When BF2KO3Zn2 (No. 155) is calculated with SevenNet-l3i5 (machine-learned potential), the frequency of the lowest Γ-point optical mode (negative values denote imaginary frequencies) is -27.42 cm^-1.
When Al4AsP3 (No. 160) is calculated with GFN1-xTB (tight binding) (remark: without LO-TO splitting), the highest-frequency Γ mode without LO–TO splitting is 423 cm^-1.
When monoclinic zirconia (uniaxial [001] strain of -4.5%) is calculated with r2SCAN, the V/N is 11.5 Å^3/atom. As measured, unstrained ZrO2 (P21/c) has a volume of 11.88 Å³/atom (diffraction).
We ran PET-OMat-S (machine-learned potential) on In2Al5P3Sb4 (R3m) and found that its frequency of the lowest Γ-point optical mode (negative values denote imaginary frequencies) is 26.78 cm^-1.
We ran GFN1-xTB (tight binding) on S8Zr5 (No. 166) (remark: doubtful: it relaxed to a cell whose proportions differ from the given one's by over 8%) and found that its elastic tensor component C33 is 50.30 GPa, its elastic tensor component C44 is 22.31 GPa, its Hill-averaged Poisson ratio is 0.294, its longitudinal wave speed c_L in a polycrystal is 4.194 km s⁻¹, its S-wave velocity of the polycrystalline material is 2.265 km s⁻¹ and its Θ_D (elastic) is 267.7 K.
When AgGdMg2 (No. 139) (pressure: 4.5 GPa) is calculated with PBEsol+U, the density of states within about 0.4 eV of the Fermi energy is 0.434 states/eV per atom and the maximum atom-resolved spin moment is 7.051 Bohr magnetons.
When AuFe2Ni4Pd (No. 123) is calculated with PBEsol (remark: without LO-TO splitting), the highest-frequency Γ mode without LO–TO splitting is 252 cm^-1.
We ran r2SCAN on PbCd6S3Se4 (R3m) and found that its enthalpy of formation is -0.67 eV per atom.
We ran rev-vdW-DF2 on Ag2Br6W (No. 148) ((0001) in-plane biaxial strain of +1.5%, no out-of-plane cell relaxation) and found that its total energy per atom referenced to zero strain is 1.878 meV per atom and its mean in-plane stress σ_∥ (positive = tensile) is 0.852 GPa.
When CuGa4Ru5 (No. 123) is calculated with PBEsol, the density of states within about 0.2 eV of the Fermi energy is 1.095 states/eV per atom.
When magnesium pyrovanadate (No. 2) (-3% biaxial strain parallel to (001)) is calculated with HSE06, the largest O–ligand distance in the first coordination shell is 1.796 angstrom and the (001) out-of-plane strain is 4.316 %.
When PdSr5 (No. 123) is calculated with LDA, the V/N is 37.8 Å^3/atom.